DFT results

Formula	Symmetry	System	Method	Result	measured
trigonal Ga₂AlAs₃	P3m1	-	GGA-PBE	elastic constant C33 132.0 GPa; elastic constant C44 35.76 GPa; Poisson's ratio (Hill average) 0.237; Vickers hardness (empirical estimate) 6.111 GPa; longitudinal speed of sound in a polycrystal 5.065 km/s; transverse speed of sound in a polycrystal 2.975 km/s	-
tetragonal LiScCoH₅	P4/nmm	-	GGA-PBE	elastic constant C33 83.95 GPa; elastic constant C44 29.40 GPa; Poisson's ratio (Hill average) 0.200; longitudinal speed of sound in a polycrystal 5.875 km/s; transverse speed of sound in a polycrystal 3.599 km/s; elastic Debye temperature 582.6 K	-
SnSi13	R3	on the lattice of GeSi13	GFN1-xTB (tight binding)	elastic constant C33 167.5 GPa; elastic constant C44 39.93 GPa; Poisson's ratio (Hill average) 0.294; longitudinal speed of sound in a polycrystal 7.672 km/s; transverse speed of sound in a polycrystal 4.144 km/s; elastic Debye temperature 490.3 K	-
tetragonal ZrCuPb₂	P4/nmm	-	GGA-PBE	elastic constant C33 114.4 GPa; elastic constant C44 17.69 GPa; Poisson's ratio (Hill average) 0.348; longitudinal speed of sound in a polycrystal 3.260 km/s; transverse speed of sound in a polycrystal 1.574 km/s; elastic Debye temperature 186.5 K	-
trigonal BeCdHgSe₃	P3m1	-	GGA-PBEsol	elastic constant C33 119.1 GPa; elastic constant C44 15.94 GPa; Poisson's ratio (Hill average) 0.354; longitudinal speed of sound in a polycrystal 3.534 km/s; transverse speed of sound in a polycrystal 1.678 km/s; elastic Debye temperature 193.9 K	-
wurtzite AlSb	P63mc	-	LDA	elastic constant C33 119.0 GPa; elastic constant C44 25.25 GPa; Poisson's ratio (Hill average) 0.265; Vickers hardness (empirical estimate) 4.749 GPa; longitudinal speed of sound in a polycrystal 4.755 km/s; transverse speed of sound in a polycrystal 2.688 km/s	AlSb (F-43m): Poisson's ratio 0.268 (isotropic average of measured elastic constants), longitudinal speed of sound 4.91 km/s, transverse speed of sound 2.84 km/s; AlSb (sphalerite, F-43m): microindentation hardness 400 kgf/mm² (50 g load)
rutile HfO2	P42/mnm	-	r2SCAN+D3(BJ)-ATM	elastic constant C33 491.8 GPa; elastic constant C44 109.7 GPa	-
trigonal ordered CuIn₀.₅Al₀.₅O₂	P3̄m1	on the lattice of Cu2InGaO4	WC	elastic constant C33 367.3 GPa; elastic constant C44 21.31 GPa; Poisson's ratio (Hill average) 0.348; longitudinal speed of sound in a polycrystal 5.671 km/s; transverse speed of sound in a polycrystal 2.736 km/s; elastic Debye temperature 394.7 K	-
body-centered tetragonal ZnO	-	-	LDA	elastic constant C33 254.1 GPa; elastic constant C44 32.65 GPa; Poisson's ratio (Hill average) 0.391; longitudinal speed of sound in a polycrystal 5.831 km/s; transverse speed of sound in a polycrystal 2.472 km/s; elastic Debye temperature 363.7 K	ZnO (P63mc): Poisson's ratio 0.351 (ceramic, 298 K, 0.5% porosity); ZnO (ZnO structure, P63mc): transverse speed of sound 2.8 km/s (polycrystal); ZnO (hexagonal, point group 6mm, P63mc): longitudinal speed of sound 6400 m/s (single crystal, extensional mode); ZnO (wurtzite, P63mc): Debye temperature 400 K (300 K)
tetragonal InAl₂P₃	I4̄m2	-	LDA	elastic constant C33 117.2 GPa; elastic constant C44 54.46 GPa	-
trigonal AlGa₂N₃	P3̄m1	-	GGA-PBE	elastic constant C33 532.3 GPa; elastic constant C44 129.2 GPa; Poisson's ratio (Hill average) 0.219; longitudinal speed of sound in a polycrystal 8.331 km/s; transverse speed of sound in a polycrystal 4.997 km/s; elastic Debye temperature 782.3 K	-
tetragonal Ba₂ZrSnO₆	P4/mmm	-	GGA-PBE	elastic constant C33 274.6 GPa; elastic constant C44 86.08 GPa	-
Zn2SeTe	P3m1	-	GGA-PBEsol	elastic constant C33 110.6 GPa; elastic constant C44 20.86 GPa; Poisson's ratio (Hill average) 0.305; longitudinal speed of sound in a polycrystal 4.014 km/s; transverse speed of sound in a polycrystal 2.126 km/s; elastic Debye temperature 241.4 K	-
trigonal ScInGaN₃	P3m1	-	GGA-PBE	elastic constant C33 256.2 GPa; elastic constant C44 39.50 GPa; Poisson's ratio (Hill average) 0.326; longitudinal speed of sound in a polycrystal 6.275 km/s; transverse speed of sound in a polycrystal 3.189 km/s; elastic Debye temperature 439.7 K	-
trigonal Sn₃TiS₄Se₄	P3m1	-	PBE+D3(BJ)	elastic constant C33 34.31 GPa; elastic constant C44 10.97 GPa	-
trigonal In₂AlN₃	P3m1	-	GGA-PBEsol	elastic constant C33 311.6 GPa; elastic constant C44 52.75 GPa; Poisson's ratio (Hill average) 0.315; Vickers hardness (empirical estimate) 9.682 GPa; longitudinal speed of sound in a polycrystal 6.285 km/s; transverse speed of sound in a polycrystal 3.268 km/s	-